Simulation summary

According to DFT-HSE06, A15 V3Ir (ε_biax = +3.6% in the (111) plane, all other strains zero) has an average DOS within approximately ±0.2 eV of the Fermi level of 0.356 states/eV per atom, a total energy per atom referenced to zero strain of 61.35 meV/atom and a ⟨σ∥⟩ (tension positive) of 18.91 GPa.
At the PET-OMat-S+D3(BJ) (machine-learned potential) level, CdO [R3m] (-2% uniaxial strain along [0001]) shows a volume of 16.6 Å³ per atom. Experimentally, unstrained CdO (Fm-3m) has a volume of 12.95 Å³/atom (diffraction).
At the PET-OMat-S (machine-learned potential) level, the La-Cu-Al compound LaCuAl3 [Fmm2] shows a frequency of the highest optical mode at Γ in the computed cell of 325.5 cm^-1.
At the MACE-MPA-0 (machine-learned potential) level, strontium zinc oxide (Sr4ZnO5) [I4/mmm] shows an incompressibility of 82 GPa.